Computed values

formula  symmetry  case  method  remark  result  expt.
rhombohedral AlAg  R-3m  -  MS2  -  mean density of states in a window of roughly ±0.2 eV centred on EF 0.353 states/eV per atom  -
hexagonal diamond Si  P63/mmc  -  SevenNet-l3i5 (machine-learned potential)  without LO-TO splitting  highest optical phonon frequency at Γ 417 1/cm  highest zone-centre phonon 516 cm⁻¹ (4-layer polytype, powder, Raman at room temperature)
orthorhombic In2GaP3  Imm2  -  PET-OMat-S (machine-learned potential)  -  frequency of the lowest Γ-point optical mode (negative values denote imaginary frequencies) 66.10 1/cm  -
L12 PdCu3  -  -  LDA+SOC  -  calculated bandgap 0.00 eV  PdCu3 (Fm-3m): band gap 0 eV (a metal, no gap)
trigonal CuGe2SnTe5  P3m1  -  rev-vdW-DF2  -  volume 26.8 Å³/atom  -
orthorhombic In3GaSbAs3  Pmm2  (001) plane strained biaxially by -1%  PET-OMat-S+D3(BJ) (machine-learned potential)  -  E_strained − E_unstrained 1.281 meV atom⁻¹; mean in-plane normal stress in the tension-positive convention -0.709 GPa  -
orthorhombic GeTi3O8  C222  -  GFN1-xTB (tight binding)  -  volume 10.2 Å³/atom  -
B1 VC  -  +2% biaxial strain in (001), no Poisson relaxation  PET-OMat-S (machine-learned potential)  -  E_strained − E_unstrained 16.12 meV atom⁻¹; mean in-plane normal stress in the tension-positive convention 13.69 GPa  -
MoNb7N8  Pmmm  -  PET-OMAD-S (machine-learned potential)  without LO-TO splitting  highest optical phonon frequency at Γ 610 1/cm  -
Ru2CO  P-6m2  -  r²SCAN+rVV10  -  mean density of states in a window of roughly ±0.2 eV centred on EF 0.817 states/eV per atom  -
hexagonal BiNbC2  P6_3mc  -  PBE+D3(BJ)  -  formation energy per atom 0.77 eV atom⁻¹  -
tetragonal KBiZr2O6  I-42m  -  MACE-MPA-0 (machine-learned potential)  -  volume 14.2 Å³/atom  -
cubic CoAg  Pm-3m  -  PBEsol  -  electronic density of states at the Fermi level N(EF) 0.907 states/eV per atom; Fermi velocity averaged over the Fermi surface 3.480 10⁵ m/s; spin polarisation in the vicinity of the Fermi level -69.32 %; largest atomic spin magnetic moment 1.654 μ_B; energy relative to the Cmmm phase 49.78 meV atom⁻¹  -
Cu6PbSb  P4/mmm  -  PBEsol  doubtful: it includes the strain energy of another functional's geometry  formation energy per atom 0.17 eV atom⁻¹  -
trigonal PbReS2Se2  P3m1  at 1.5 GPa  rev-vdW-DF2  -  ΔV/V -4.226 %  -
trigonal MgCdTe2  P3m1  [1-100], [0001] shear strain component = +4.5%  SevenNet-0 (machine-learned potential)  -  E_strained − E_unstrained 2.147 meV atom⁻¹; shear component of the stress tensor 0.428 GPa  -